DFT results

CaNb₆Sn₆ [P6/mmm], point defect Al_{Sn} (site 2 of 3), sublattice concentration 1/18 by HSE => near-Fermi-level density of states (DOS, window half-width ≈ 0.4 eV) 0.395 states/eV per atom
HfTi₄Te₁₀ [P-3m1] by HSE06+D3(BJ) => near-Fermi-level density of states (DOS, window half-width ≈ 0.4 eV) 0.317 states/eV per atom
Hf₃Zr₃GaBi₂ [P-62m], point defect Hf_{Zr}⁰, 27-atom supercell by GGA-PBEsol => near-Fermi-level density of states (DOS, window half-width ≈ 0.4 eV) 0.425 states/eV per atom
Ta12MoW5 [P-1], far pair by OFR2 => near-Fermi-level density of states (DOS, window half-width ≈ 0.4 eV) 0.956 states/eV per atom
V5Ru6Si [Cmmm], neutral V vacancy (next to 8 Ru), 36-atom cell by OFR2 => near-Fermi-level density of states (DOS, window half-width ≈ 0.4 eV) 0.961 states/eV per atom
NbMo₁₅ [Pm-3m], point defect Nb_{Mo}⁰ (site 2 of 4), 32-atom supercell by GGA-PBEsol => near-Fermi-level density of states (DOS, window half-width ≈ 0.4 eV) 0.572 states/eV per atom
Co₇Ni₅ [Pmm2] by r²SCAN => near-Fermi-level density of states (DOS, window half-width ≈ 0.4 eV) 0.957 states/eV per atom, near-EF spin polarization -74.01 %, largest atomic spin magnetic moment 1.901 μB
NbCo5Al4 [P4/mmm] by vdW-DF3-opt2 => near-Fermi-level density of states (DOS, window half-width ≈ 0.4 eV) 0.496 states/eV per atom
Ti₄C₃Ge [P6₃/mmc] by HSE => near-Fermi-level density of states (DOS, window half-width ≈ 0.4 eV) 0.228 states/eV per atom
LaAl [Cmcm], point defect Cd_{Al} (10-fold site), sublattice concentration 1/16 by vdW-DF3-opt1 => near-Fermi-level density of states (DOS, window half-width ≈ 0.4 eV) 0.737 states/eV per atom
Sr₂IrGaO₆ [C2/m], point defect V_{Sr}⁰, 30-atom supercell by GGA-PBEsol (remark: doubtful: two programs disagree under PBEsol) => near-Fermi-level density of states (DOS, window half-width ≈ 0.4 eV) 0.403 states/eV per atom, cell spin magnetic moment 2.178 μB, largest atomic spin magnetic moment 0.914 μB
Nd₂Ru₂O₇ [I4₁/amd] by HSE => near-Fermi-level density of states (DOS, window half-width ≈ 0.4 eV) 0.026 states/eV per atom, near-EF spin polarization -98.50 %, largest atomic spin magnetic moment 2.865 μB [experimental value: Nd2Ru2O7 (Fd-3m): ordered moment 1.54 μB (for Nd, at 0.4 K, by neutron diffraction, on a powder)]